First-principles data

Task: estimate the vdW-DF-cx result for HfTiGe2O8 [Cmm2].
Answer: calculated band gap 1.70 eV

Task: estimate the HSEsol+SOC result for monoclinic AuCa₂Ga₃ [Cm].
Answer: calculated band gap 0.00 eV

Task: estimate the DFT-LDA result for orthorhombic BeSe₂Zn [Pmc2₁].
Answer: calculated band gap 2.39 eV

Task: estimate the r²SCAN+D3(BJ) result for As2S3 [Pnma].
Answer: calculated band gap 1.32 eV
Experimentally, As2S3 (amorphous, glass) has a band gap of 2.4 eV (approximate value).

Q: What does B3LYP give for rhombohedral GeInSbTe₄ [R3m]?
A: The calculated band gap is 0.79 eV.

Q: What does TPSSh give for HgZn3Se2Te2 [P3m1] (+3% uniaxial strain along [11-20], other dimensions held)?
A: The calculated band gap is 0.39 eV.

Q: What does M06-SX give for tetragonal CdMg₂O₄Zn [P4̄m2] (-1% axial strain in the [001] direction)?
A: The calculated band gap is 3.20 eV.

Task: estimate the GW (G₀W₀@r²SCAN) result for CaIrO3-type magnesium metagermanate.
Answer: calculated band gap 5.54 eV
In experiments on MgGeO3 (Pbca), the optical gap is 5.68 eV (polycrystal, 295 K, diffuse reflectance).